DFT results

vdW-DF-cx run on iridium ditelluride [C2/m] finished: average volume per atom = 23.8 Å³ per atom; vs lab value: IrTe2 (C2): volume 23.77 Å³/atom (100 K, diffraction)
r²SCAN run on ZrAlAs [P4/nmm] finished: heat of formation = -0.70 eV atom⁻¹
r2SCAN+rVV10 run on calcium sulphate [P4_12_12] finished: heat of formation = -2.41 eV atom⁻¹; vs lab value: CaSO4 (Cmcm): formation enthalpy -1432.7 kJ/mol, or -2.4748 eV/atom (298 K)
r2SCANh run on La2(N3)NF2 [C2/m] finished: heat of formation = -1.93 eV atom⁻¹